Calculated properties

VMnIrNi [Pmmm] (under uniaxial strain of -1% in the [100] direction) was studied in MACE-MPA-0 (machine-learned potential), where its volume equals 12.7 Å³ per atom. Ba6Se3TeS2 [C2/m] ((001) plane strained biaxially by -1%) was studied in PET-OMat-S (machine-learned potential), where its energy relative to the unstrained cell equals 1.757 meV/atom and its mean in-plane stress, positive in tension equals -0.760 GPa. Within HSE, Ga2Al2PSb3 [Pmm2] (cell parameters taken from Ga2Al2PAs3) is found to have a theoretical band gap of 0.74 eV. CrB-type YGe [Cmcm] ((001) plane strained biaxially by -0.8%) was studied in rSCAN, where its volume equals 22.4 Å³ per atom. WAlO4 [Cmmm] ((001) plane strained biaxially by -2%) was studied in HSE, where its density of states within about 0.2 eV of the Fermi level equals 0.059 states/eV per atom, its energy relative to the unstrained cell equals 13.71 meV/atom and its mean in-plane stress, positive in tension equals -11.32 GPa. Within r2SCAN+D3(BJ), Sn3S4Se2 [Cm] is found to have a hole mass (harmonic mean over directions) of 0.751 m_e. Within PET-OMAD-S (machine-learned potential), Cd3Hg3Se2TeS3 [Cm] is found to have a transverse speed of sound in a polycrystal of 1.457 km/s and an elastic Debye temperature of 161.9 K. Within HSE, SrSn4Se5 [Immm] is found to have a lattice constant a of 4.300 Å, a lattice constant b of 6.072 Å, a lattice constant c of 21.54 Å, a density of 5.652 g/cm³ and a mean distance to the nearest neighbour of 3.015 Å. Mg2Pb3S5 [R-3m] (under uniaxial strain of -1% in the [1-100] direction) was studied in r²SCAN (remark: without LO-TO splitting), where its highest zone-center phonon frequency equals 327 cm⁻¹. chalcopyrite CdGeAs2 [I-42d] was studied in revM11, where its theoretical band gap equals 4.01 eV. Measurements on CdGeAs2 (I-42d) find a band gap of 0.57 eV. Within mBJ, CdHg3S4 [I-42m] is found to have a theoretical smallest direct gap of 1.099 eV. TiMo7 [P4/mmm] ((001) plane strained biaxially by -1%) was studied in DFT-LDA, where its density of states within about 0.2 eV of the Fermi level equals 0.505 states/eV per atom. Within SevenNet-l3i5 (machine-learned potential), MgHf2Au3 [P4/mmm] is found to have a bulk modulus of 109 GPa. Na2ZnSnSe3S [Cm] was studied in GGA-PBEsol, where its transverse speed of sound in a polycrystal equals 1.231 km/s and its elastic Debye temperature equals 138.2 K. NaLiBe2As2 [P-3m1] was studied in TASK, where its hole mass (harmonic mean over directions) equals 0.359 m_e. Within r2SCAN-L, Ti2TaCu3 [Pmmm] (on the lattice of Ti2TaAl3) is found to have a theoretical band gap of 0.00 eV. Within rev-vdW-DF2, alpha-HgS (under uniaxial strain of +0.75% in the [0001] direction) is found to have an energy relative to the unstrained cell of 0.144 meV/atom and a uniaxial stress, positive in tension of 0.279 GPa. Na2MnSnS4 [I-4] ((001) plane strained biaxially by +3%) was studied in HSE, where its net magnetic moment equals 0.00 μB per atom. Within TM, ZnYPd2 [P4/mmm] is found to have a density of states within about 0.2 eV of the Fermi level of 0.416 states/eV per atom and a mean Fermi velocity of 6.021 10⁵ m/s. Within GGA-PBEsol, Ga4SnSb2Te [I-42m] is found to have a formation energy of -0.12 eV per atom. Within HSE06+D3(BJ), Hf3SSe2Te3 [P3m1] ((0001) biaxial strain, ε∥ = -4.5%, ε⊥ = 0) is found to have a theoretical band gap of 0.00 eV. FeMn [Pm-3m] was studied in r²SCAN, where its theoretical band gap equals 0.00 eV. anti-CdI2-type Ti2O (under uniaxial strain of -1% in the [1-100] direction) was studied in GFN1-xTB (tight binding), where its density of states within about 0.2 eV of the Fermi level equals 2.300 states/eV per atom, its mean Fermi velocity equals 0.792 10⁵ m/s, its energy relative to the unstrained cell equals 0.681 meV/atom and its uniaxial stress, positive in tension equals -1.851 GPa. Hf3TiC4 [I4/mmm] was studied in PET-OMat-S (machine-learned potential), where its formation energy equals -0.93 eV per atom. Within SevenNet-0 (machine-learned potential), Ti2RhAl8 [P4/mmm] is found to have a volume of 16.1 Å³ per atom. Within GGA-PBEsol, Ag4S3O3 [P1] ((100) plane strained biaxially by -1%) is found to have a lowest optical phonon at the zone centre (negative if imaginary) of 74.44 cm⁻¹. Within SOGGA, HfCuGe [P63/mmc] is found to have a volume of 15.4 Å³ per atom. Within HSE03+SOC, AgCuZnSiSe4 [I-4] is found to have a theoretical band gap of 1.17 eV. BeCd2Se3 [P3m1] was studied in GGA-PBEsol (remark: without LO-TO splitting), where its highest zone-center phonon frequency equals 538 cm⁻¹. Within BEEF-vdW, YNiRh [P-6m2] (remark: without LO-TO splitting) is found to have a highest zone-center phonon frequency of 286 cm⁻¹. Within TM, RbAuC2 [P4/mmm] is found to have a volume of 25.4 Å³ per atom. Within r²SCAN, CaRhO6Br [P312] (remark: doubtful) is found to have a static dielectric constant of 13.9.